Calculated properties

At the r2SCAN level, Sc16H [P3m1] (no spin) shows a volume of 23.6 Å^3/atom.
At the r2SCAN level, Y2GaAs [Cmcm] shows a bulk modulus of 75 GPa.
In experiments on Ti6Ge5 (Ibam), the volume is 16.00 Å³/atom (diffraction). According to PBEsol, Ti6Ge5 [Ibam, orthorhombic] has a volume of 15.5 Å^3/atom.
At the r2SCAN level, Sc2ZrAg [P4/mmm, tetragonal] shows a ΔEf of -0.12 eV/atom.
At the a hydrogen-like model (on r2SCAN+rVV10's band mass) level, a copper dopant on a tin site (Cu_Sn) in ordered Sn0.125Ge0.875Te [R3m, rhombohedral] (remark: a hydrogen-like estimate) shows an acceptor energy level EA measured from the top of the valence band of 0.00 eV and a deepest defect level measured from the nearest band edge of 0.00 eV.
According to r2SCAN, a (0 0 1) slab of ScNbSb [I4/mmm, tetragonal] has an E_vac − EF of 2.91 eV.
At the r2SCAN level, a (0 0 1) slab of Mg4Cd11BeTe16 [I-42m, tetragonal] shows a surface energy of 0.64 J m-2.
According to r2SCAN, Co2Sn3S3 [R-3, rhombohedral] has a ΔEf of -0.40 eV/atom.
At the the study of doping limits (r2SCAN, against HSE06's band edges) level, Hf7SiO16 [P1, triclinic] shows a depth of the n-type pinning level below the bottom of the conduction band of 1.36 eV.
According to r2SCAN, a (10-14) slab of Y2PS [R-3m, rhombohedral] has an adsorption energy of intact H2 (r²SCAN) of -0.17 eV.
According to r2SCAN, LiCo5Al6 [Cmmm, orthorhombic] has a shear elastic modulus of 109 GPa and a modulus of elasticity in tension of 264 GPa.
According to G0W0 from r2SCAN, before the exciton, La3YO6 [R-3] has a theoretical QP gap Eg (G₀W₀, no e–h interaction) of 6.13 eV.